DFT results

In the lab, Nb2N3 (Pnma) shows a bulk modulus of 300 GPa (compression in a diamond anvil cell).
Q: What does DFT-r2SCAN give for orthorhombic niobium nitride Nb₂N₃ (Pnma, No. 62)?
A: The bulk modulus B0 is 327 GPa.

Q: What does DFT-PBE give for rhombohedral copper cobalt oxide CuCo₃O₆ (R3, No. 146)?
A: The bulk modulus B0 is 226 GPa.

Task: estimate the DFT-r2SCAN result for monoclinic iron nickel silicide FeNiSi₂ (P2₁, No. 4) (treated as non-magnetic).
Answer: bulk modulus B0 233 GPa

Q: What does DFT-r2SCAN give for monoclinic intermetallic Ta₃VRe₂Al₂ (C2, No. 5)?
A: The bulk modulus B0 is 226 GPa.

Task: estimate the DFT-r2SCAN result for tetragonal ordered Mg₀.₅Hg₁.₅Hf (P4/mmm, No. 123).
Answer: bulk modulus B0 96 GPa

Task: estimate the DFT-r2SCAN result for TiW4C5 (R3m).
Answer: bulk modulus B0 372 GPa

Experiment gives Li2CO3 (C2/c) a bulk modulus of 31.5 GPa (powder, high-pressure neutron diffraction).
Task: estimate the r2SCAN+rVV10 result for zabuyelite (Li2CO3) (C2/c).
Answer: bulk modulus B0 60 GPa

Q: What does r2SCAN+rVV10 give for orthorhombic Li₂CN₂ (Pnnm, No. 58)?
A: The bulk modulus B0 is 55 GPa.

Q: What does DFT-r2SCAN give for Y2CoAl4Si2 (I4/mmm)?
A: The bulk modulus B0 is 102 GPa.

Q: What does DFT-r2SCAN give for Cs3AgPt2Te4 (C2/m)?
A: The bulk modulus B0 is 27 GPa.

Task: estimate the DFT-PBE result for tetragonal praseodymium manganese silicide PrMn₂Si₂ (I4/mmm, No. 139).
Answer: bulk modulus B0 119 GPa

Task: estimate the DFT-PBE result for orthorhombic Li₂N₃Cl (Ibam, No. 72).
Answer: bulk modulus B0 25 GPa

Task: estimate the r2SCAN+rVV10 result for trigonal RbC₆F (P3m1, No. 156).
Answer: bulk modulus B0 90 GPa

Q: What does DFT-r2SCAN give for tetragonal ordered W₀.₅Mo₀.₅Pt (P4/mmm, No. 123)?
A: The bulk modulus B0 is 307 GPa.

Q: What does DFT-r2SCAN give for orthorhombic lithium calcium fluoride LiCaF₃ (Pnma, No. 62)?
A: The bulk modulus B0 is 76 GPa.

Q: What does DFT-r2SCAN give for tetragonal ZnEuAsF (P4/nmm, No. 129)?
A: The bulk modulus B0 is 62 GPa.

Q: What does r2SCAN+rVV10 give for AgAuF4 (I4/mcm)?
A: The bulk modulus B0 is 60 GPa.

Q: What does DFT-r2SCAN give for orthorhombic aluminum titanium molybdenum oxide AlTiMoO₆ (Cmmm, No. 65)?
A: The bulk modulus B0 is 253 GPa.

Task: estimate the DFT-r2SCAN result for trigonal vanadium molybdenum nitride VMo₂N₃ (P3m1, No. 156).
Answer: bulk modulus B0 363 GPa

Q: What does r2SCAN+rVV10 give for monoclinic Ba₃Sn₂O₉H₄ (C2/m, No. 12)?
A: The bulk modulus B0 is 92 GPa.

Task: estimate the r2SCAN+rVV10 result for orthorhombic mercury tin selenide Hg₂SnSe₄ (Pmn2₁, No. 31).
Answer: bulk modulus B0 30 GPa

Task: estimate the DFT-r2SCAN result for cubic intermetallic Hf₂MoIn (Fm-3m, No. 225).
Answer: bulk modulus B0 145 GPa

Q: What does r2SCAN+rVV10 give for FeTe (Cmme)?
A: The bulk modulus B0 is 24 GPa.

Task: estimate the r2SCAN+U result for cubic barium manganese iridium oxide Ba₂MnIrO₆ (Fm-3m, No. 225).
Answer: bulk modulus B0 132 GPa